2H-WSe₂, at 1 GPa; rev-vdW-DF2 (remark: without LO-TO splitting); ω_max(Γ) 302 cm-1; vs lab value: WSe2 (P63/mmc) at ambient pressure: highest zone-centre phonon = 310 cm⁻¹ (resonant Raman scattering)
Sr2AuO2Br (R-3m), on the lattice of Sr2AgO2Br; PBEsol (remark: without LO-TO splitting); ω_max(Γ) 591 cm-1
CaAgPtGe₂ (I-4m2); PBEsol (remark: without LO-TO splitting); ω_max(Γ) 243 cm-1
TiWC (P31m); PET-OMAD-S (machine-learned potential) (remark: without LO-TO splitting); ω_max(Γ) 694 cm-1
LuHfGe₄ (Pm); PBEsol (remark: doubtful: it relaxed to a cell whose proportions differ from the given one's by over 8%; without LO-TO splitting); ω_max(Γ) 243 cm-1
Li3TaO4 (C2/m), -1% biaxial strain in the (001) plane; r2SCAN (remark: without LO-TO splitting); ω_max(Γ) 761 cm-1
Na₂AgCl₃ (Immm), +2% biaxial strain in the (001) plane, other dimensions held; PET-OMat-S+D3(BJ) (machine-learned potential) (remark: without LO-TO splitting); ω_max(Γ) 178 cm-1
NbW₃ (Immm); SevenNet-0 (machine-learned potential) (remark: without LO-TO splitting); ω_max(Γ) 186 cm-1
KLuS2 (R-3m), on the lattice of KInS2; PET-OMAD-S (machine-learned potential) (remark: without LO-TO splitting); ω_max(Γ) 241 cm-1; vs lab value: unstrained KLuS2 (R-3m): highest zone-centre phonon = 287 cm⁻¹ (single crystal, 300 K, Raman)
half-Heusler MgPtSb (F-43m); vdW-DF-cx (remark: without LO-TO splitting); ω_max(Γ) 241 cm-1
InGaS2Se (Cmc21), -1.5% uniaxial strain along [010]; SevenNet-0+D3(BJ) (machine-learned potential) (remark: without LO-TO splitting); ω_max(Γ) 344 cm-1
PoO₂ (Fm-3m), +3% biaxial strain in the (001) plane, other dimensions held; PET-MAD-S 1.6+D3(BJ) (machine-learned potential) (remark: without LO-TO splitting); ω_max(Γ) 444 cm-1
In₄Sb₃P (Cm), -1% uniaxial strain along [001]; r2SCAN (remark: without LO-TO splitting); ω_max(Γ) 285 cm-1
β-V2O5 (P21/m); PET-OMAD-S+D3(BJ) (machine-learned potential) (remark: without LO-TO splitting); ω_max(Γ) 1078 cm-1; vs lab value: highest zone-centre phonon = 1017 cm⁻¹ (powder, Raman spectroscopy)
SnPbGe4S2Te4 (Cm), +3% biaxial strain in the (001) plane; PET-OMAD-S (machine-learned potential) (remark: without LO-TO splitting); ω_max(Γ) 198 cm-1
AlPS₂Se₂ (P1); r2SCAN (remark: without LO-TO splitting); ω_max(Γ) 522 cm-1
CsYBiH (P3m1), on the lattice of CsInBiH; r2SCAN+D3(BJ)-ATM (remark: without LO-TO splitting); ω_max(Γ) 1324 cm-1
Cd₇Se₃Te₄ (R3m); PET-MAD-S 1.6 (machine-learned potential) (remark: without LO-TO splitting); ω_max(Γ) 187 cm-1
HfNbO4 (I-4m2); AM05 (remark: without LO-TO splitting); ω_max(Γ) 612 cm-1
MnFeNiGa (F-43m), at 5 GPa; HSE06 (remark: doubtful: the run may have ended in a false, metastable or unconverged electronic or spin state; without LO-TO splitting); ω_max(Γ) 267 cm-1
Sr₃Ca₃SnS₈ (R-3m), +1.5% uniaxial strain along [11-20]; PBEsol (remark: without LO-TO splitting); ω_max(Γ) 266 cm-1
V4N2PAs (P-6m2); MACE-MPA-0 (machine-learned potential) (remark: without LO-TO splitting); ω_max(Γ) 336 cm-1
CdSnCl₆ (R-3); HSE06 (remark: without LO-TO splitting); ω_max(Γ) 316 cm-1
LiAgGa₂S₄ (I-42m), +2.4% biaxial strain in the (001) plane; PBEsol (remark: without LO-TO splitting); ω_max(Γ) 400 cm-1